KScHf2O6 (space group Amm2)
functional: r²SCAN
remark: doubtful
electron band mass: 2.68 mₑ

Fe$_4$B$_3$ (space group C2/c, monoclinic)
functional: r²SCAN
remark: doubtful: it includes the strain energy of another functional's geometry
formation enthalpy: -0.21 eV atom⁻¹

NiAs-type CoS (space group P63/mmc), on the lattice of CrS
functional: LDA
calculated E$_{gap}$: 0.00 eV

4H-ZnS (space group P6$_3$mc, hexagonal)
functional: PBEsol
average volume per atom: 19.2 Å^3/atom
experiment: volume 19.81 Å³/atom (4-layer polytype, diffraction)

HfWO$_5$ (space group Pmn2$_1$, orthorhombic), external pressure of 16 GPa
functional: PBE
electron band mass: 0.61 mₑ

VNiSi (space group F-43m)
functional: r²SCAN
near-Fermi-level density of states (DOS, window half-width ≈ 0.2 eV): 1.109 states/eV per atom
mean Fermi velocity ⟨v$_F$⟩: 1.522 10⁵ m/s
spin polarization P close to the Fermi level: 95.05 %
max. atomic spin moment m$_s$: 0.909 μ_B

HfSn$_3$S$_2$Se$_6$ (space group P3m1, trigonal), -0.8% (0001) biaxial strain
functional: PBE+D3(BJ)
lattice parameter along the a axis: 3.740 Å
c-axis lattice parameter: 24.12 Å
D$_{calc}$: 6.095 g/cm³
mean nearest-neighbour distance: 2.660 Å
shortest center-to-vertex distance in the Sn coordination polyhedron: 2.607 Å
d$_{max}$ from Sn to its first coordination shell: 2.704 Å

VNbN2 (space group P-6m2)
functional: PBEsol
average volume per atom: 9.6 Å^3/atom

PbCd$_4$Se$_5$ (space group C2/m, monoclinic)
functional: SevenNet-l3i5 (machine-learned potential)
arithmetic mean of the Voigt and Reuss shear moduli: 24.52 GPa
E$_{VRH}$: 64.82 GPa
ν (Hill average): 0.322
longitudinal wave velocity of the polycrystalline aggregate: 3.646 km s⁻¹
transverse elastic wave velocity in the polycrystal: 1.869 km s⁻¹
elastic-constant Debye temperature T$_D$: 213.5 K

ordered W$_{0.5}$Mo$_{0.5}$N (space group P$\bar{3}$m1, trigonal)
functional: SevenNet-0 (machine-learned potential)
formation enthalpy: -0.37 eV atom⁻¹

Sr2PbTi3O9 (space group P4/mmm), at 4 GPa
functional: LDA
calculated E$_g$^dir: 2.114 eV

h-BN-type MgO
functional: PBEsol
relative energy vs. the R$\bar{3}$m polymorph: 6.19 meV atom⁻¹